DFT results

GGA-PBE run on HfZrS4 (P-4m2) finished: calculated E_g (direct) = 0.912 eV
GGA-PBE run on SnWO5 (Pmc21), -0.8% biaxial strain in the (100) plane (remark: doubtful) finished: m_h* (harmonic average over directions) = 4.029 m0
GGA-PBEsol run on GaSbSe2Te, sheet, +1.5% biaxial strain in its plane finished: calculated E_gap = 0.16 eV
SCAN run on TiCrRu2N2 (P4mm) finished: density of states within about 0.2 eV of the Fermi energy = 1.168 states/eV per atom
GFN1-xTB (tight binding) run on trigonal ordered CuCl₀.₅Br₀.₅ (P3m1, trigonal) finished: lowest ω_opt(Γ) (< 0 if imaginary) = 44.91 1/cm
GGA-PBEsol run on orthorhombic Al₄RhNi₂Co (Pmmm, orthorhombic) finished: E_form = -0.73 eV/atom
GGA-PBEsol run on orthorhombic NbVO₄ (Cmmm, orthorhombic), under uniaxial strain of -3.6% in the [100] direction finished: calculated E_gap = 0.00 eV
GGA-PBE run on tetragonal aluminum tantalate (P4̄m2, tetragonal) (remark: doubtful: it includes the strain energy of another functional's geometry) finished: E_form = -2.67 eV/atom
DFT-LDA run on monoclinic ordered IrGe₀.₁₂₅Si₀.₈₇₅ (Cm, monoclinic), lattice fixed to that of Ni₈GeSi₇ finished: density of states within about 0.4 eV of the Fermi energy = 0.325 states/eV per atom
GGA-PBE run on zinc-blende GaAs (F-43m), -0.75% biaxial strain in the (110) plane finished: mean atomic volume = 23.5 Å³ per atom; vs experimental value: unstrained GaAs (F-43m): volume = 22.59 Å³/atom (diffraction)
GGA-PBEsol run on monoclinic Au₃NbLi₄O₈ (C2/m, monoclinic) finished: density of states within about 0.4 eV of the Fermi energy = 0.263 states/eV per atom
r²SCAN run on rhombohedral ordered In₀.₅Al₀.₅ (R3̄m, rhombohedral) finished: mean atomic volume = 21.3 Å³ per atom
GGA-PBEsol run on orthorhombic TaScSr₂O₆ (Amm2, orthorhombic), +5.4% [001]/[100] shear strain (remark: doubtful) finished: m_h* (harmonic average over directions) = 1.520 m0
r²SCAN run on orthorhombic IrRuO₄ (Cmmm, orthorhombic), (010) in-plane biaxial strain of -2.4% finished: (010) out-of-plane strain = 1.275 %
GW (G0W0@LDA) run on ZB indium phosphide, under uniaxial strain of -1.5% in the [110] direction finished: calculated E_g (direct) = 1.193 eV; vs experimental value: unstrained InP (F-43m): band gap = 1.34 eV (298 K)
r2SCAN+rVV10 run on 2H-SiC (P63mc), started as wurtzite (remark: doubtful: it includes the strain energy of another functional's geometry) finished: E − E(R3m) = 4.37 meV atom⁻¹
PW91 run on orthorhombic VTaO₄ (Cmmm, orthorhombic), lattice fixed to that of TaNbO₄ finished: density of states within about 0.2 eV of the Fermi energy = 0.401 states/eV per atom, DOS spin polarization near E_F = 83.21 %, largest atomic spin magnetic moment = 1.755 μ_B
GGA-PBEsol run on monoclinic hafnium oxide (P2₁/c, monoclinic), (001) in-plane biaxial strain of -1.2% finished: maximum first-shell O–neighbour separation r_max = 2.229 Å, (001) out-of-plane strain = 1.162 %
SevenNet-0 (machine-learned potential) run on TaCd3 (Pm-3m) finished: mean atomic volume = 20.1 Å³ per atom
GGA-PBEsol run on grattarolaite (Fe₃PO₇), (0001) in-plane biaxial strain of -2.25% (remark: not the ground state) finished: lattice parameter along the a axis = 7.864 Å, lattice parameter c = 7.078 Å, crystallographic density D_x = 4.081 g/cm^3, ⟨d_NN⟩ = 1.735 Å, shortest P–X distance (X in the first shell) = 1.534 Å, maximum first-shell P–neighbour separation r_max = 1.572 Å; vs experimental value: unstrained Fe3PO7 (R3m): density = 4.06 g/cm³ (single crystal, 298 K, X-ray diffraction); unstrained Fe3PO7 (rhombohedral, hexagonal setting, R3m): a = 8.004 Å (295 K, synchrotron X-ray powder diffraction)
GGA-PBEsol run on trigonal BiAuTe₂ (P3m1, trigonal) finished: lattice parameter along the a axis = 4.581 Å, lattice parameter c = 7.804 Å, crystallographic density D_x = 7.739 g/cm^3, ⟨d_NN⟩ = 2.802 Å
r²SCAN run on PtPdGeSi (Pmn21), +2% uniaxial strain along [001] finished: density of states within about 0.2 eV of the Fermi energy = 0.238 states/eV per atom
GLLB-SC run on orthorhombic Ti₂ZrBa₃O₉ (Pmm2, orthorhombic) finished: calculated E_gap = 4.25 eV
DFT-LDA run on orthorhombic MoW₂C₂Si (Amm2, orthorhombic) finished: E_form = -0.08 eV/atom